Simulation summary

KNbO3 (space group Amm2) / HSE06@PBE / computed lowest direct bandgap: 4.915 eV
Sc2YN3 (space group Immm, no. 71), P = 6 GPa / vdW-DF (remark: doubtful: the gap is so narrow that the bands may be crossed or inverted) / computed lowest direct bandgap: 0.614 eV
WInAl5O12 (space group P1, no. 1) / GGA-PBE / computed lowest direct bandgap: 3.015 eV
ordered Ge0.5Si0.5O2 (space group C2, no. 5), biaxially strained by +0.75% in the (001) plane / HSE06@PBE / computed lowest direct bandgap: 5.844 eV
GaN, +2% strain along the [1-100] axis, no transverse cell relaxation / HSE06@PBE / computed lowest direct bandgap: 2.742 eV; vs measured: unstrained GaN (hexagonal, P63mc): band gap 3.5 eV (0 K)
ordered Ge0.25Si0.75O2 (space group P321, no. 150), biaxially strained by -1% in the (0001) plane / GGA-PBE / computed lowest direct bandgap: 4.628 eV
ordered WSe0.25Te1.75 (space group P3m1, no. 156) / HSE06@PBE / computed lowest direct bandgap: 1.045 eV
ordered Ga0.75Al0.25N (space group P3m1, no. 156), +1% biaxial strain in (10-10), no Poisson relaxation / GW (G0W0 from PBE) / computed lowest direct bandgap: 3.379 eV; vs measured: Ga0.75Al0.25N (alloy, P63mc): band gap 3.95 eV (film, 106 nm, 300 K, spectroscopic ellipsometry)
ordered W0.5Mo0.5O3 (space group Cmm2, no. 35), +3% strain along the [001] axis, no transverse cell relaxation / HSE06@PBE / computed lowest direct bandgap: 2.626 eV
LuYO3 (space group P3m1, no. 156), biaxially strained by +2.4% in the (0001) plane / GGA-PBE / computed lowest direct bandgap: 4.176 eV
Y2Se2HI (space group Pmm2), +3% biaxial strain in the (010) plane / GW (G0W0 from LDA) / computed lowest direct bandgap: 1.141 eV
SrSi6N8 (space group Imm2, no. 44) / HSE06@PBE / computed lowest direct bandgap: 4.934 eV
ordered Hf0.5Zr0.5SnSe4 (space group C2, no. 5) / r2SCAN meta-GGA / computed lowest direct bandgap: 1.171 eV
Ga4In4ScY3N12 (space group P3m1, no. 156), at the lattice parameters of Y3ScIn4Al4N12 / HSE06 hybrid DFT / computed lowest direct bandgap: 2.727 eV
Sc2InGaO6 (space group P-6m2) / GGA-PBEsol / computed lowest direct bandgap: 2.571 eV
ordered In0.75Al0.25N (space group P-43m, no. 215) / HSE06@PBE / computed lowest direct bandgap: 1.334 eV